Simulation summary

DFT (r2SCAN) run on Rb2(IO3)(NO3) (Cm) finished: energy of formation = -1.0 eV/atom
DD-RSH-CAM with spin-orbit coupling run on Ba3In2N4 (Pnna) finished: theoretical excess of the least direct gap over the band gap by DD-RSH-CAM = 0.07 eV
DFT (r2SCAN) run on CaRu2P2 (I4/mmm), wavelength: 633, thickness: 10 finished: least plasma energy over polarisations = 3.85 eV, reflectance at 633 nm = 44 %, plasmonic quality −ε1/ε2 at 633 nm = 0.00, lightness L* = 73, redness a* = -2, yellowness b* = 1
r2SCAN, from the Fermi surface run on CaMn2Pt3 (P6/mmm) finished: mean plasma frequency = 4.21 eV
r2SCAN+rVV10 run on rock-salt GeTe finished: volume = 26 Å³/atom; vs measured: volume 27.16 Å³/atom (diffraction)
DFT (r2SCAN) run on Rh3H8 (I4/mmm) finished: energy of formation = 0.0 eV/atom
DFT (r2SCAN) run on Li5NdB16O28 (P1) finished: volume = 10 Å³/atom
DFT (r2SCAN) run on half-Heusler LiAuSb finished: least plasma energy over polarisations = 6.33 eV, share of sunlight that a flat surface absorbs = 35 %, plasmonic quality −ε1/ε2 at 633 nm = 1.98, reflectance at 633 nm = 74 %, transmittance of daylight through a film 10 nm thick = 74 %